Q: What does DFT-r2SCAN give for CaMgAu2Sn [I-4m2, #119]?
A: The density of states within about 0.2 eV of the Fermi level is 0.512 states/eV per atom.

Q: What does AM05 give for RbLuTe2 [R-3m, #166]?
A: The formation energy is -1.4 eV/atom.

Task: estimate the DFT-HSE06 result for Pb2SrS3 [Immm, #71].
Answer: calculated smallest direct gap 2.106 eV

Q: What does DFT-PBEsol give for half-Heusler TiPtGe [F-43m, #216] (ε_biax = +1.5% in the (110) plane)?
A: The volume is 18 Å³/atom.

Task: estimate the DFT-PBEsol result for sphalerite ZnTe (ε_biax = +0.75% in the (111) plane).
Answer: calculated smallest direct gap 1.135 eV
In experiments on unstrained ZnTe (F-43m), the band gap is 2.26 eV (bulk).

Q: What does BEEF-vdW give for BaNiPF [P4/nmm, #129] (ε_biax = +0.8% in the (001) plane)?
A: The density of states within about 0.2 eV of the Fermi level is 0.425 states/eV per atom, the energy relative to the unstrained cell is 0.370 meV/atom and the mean in-plane stress, positive in tension is 0.702 GPa.

Q: What does PET-OMAD-S (machine-learned potential) give for Li3Tl [Fm-3m, #225]?
A: The volume is 18 Å³/atom.
In experiments on it, the volume is 18.55 Å³/atom (diffraction).

Task: estimate the DFT-r2SCAN result for PbGe2Te3 [Cm, #8] (ε_biax = +1% in the (001) plane).
Answer: energy relative to the unstrained cell 0.875 meV/atom and mean in-plane stress, positive in tension 0.464 GPa

Task: estimate the rVV10 result for C2ClNO [P-1, #2].
Answer: volume 17 Å³/atom

Task: estimate the rSCAN result for CsRbLi2Br4 [Amm2, #38] (remark: doubtful: it includes the strain energy of another functional's geometry).
Answer: formation energy -2.0 eV/atom

Task: estimate the PET-OMat-S (machine-learned potential) result for Cd3HgZn2Se6 [Cm].
Answer: shear modulus (Hill average) 18.00 GPa, Young's modulus (Hill average) 47.82 GPa, highest zone-centre vibration of the computed cell 199.4 cm⁻¹, Poisson's ratio (Hill average) 0.328, longitudinal speed of sound in a polycrystal 3.517 km/s and transverse speed of sound in a polycrystal 1.779 km/s

Task: estimate the DFT (LDA) result for In5GaAs3PSb2 [P1, #1].
Answer: formation energy -0.2 eV/atom

Q: What does DFT-HSE06 give for W3B2 [P4/mbm]?
A: The density of states within about 0.2 eV of the Fermi level is 0.336 states/eV per atom, the shear modulus (Hill average) is 203.5 GPa, the Young's modulus (Hill average) is 513.7 GPa, the elastic constant C11 is 639.0 GPa, the elastic constant C12 is 198.3 GPa and the elastic constant C13 is 246.9 GPa.

Q: What does DFT-r2SCAN give for Tl2Se [P-3m1, #164] (lattice parameters set to In2Se values) (remark: without LO-TO splitting)?
A: The highest zone-center phonon frequency is 121 cm-1.

Task: estimate the HSE12s result for SnCd2Te3 [Pmn21, #31].
Answer: calculated band gap 1.8 eV

Task: estimate the DFT-PBEsol result for Ti5W [P4/mmm, #123].
Answer: volume 16 Å³/atom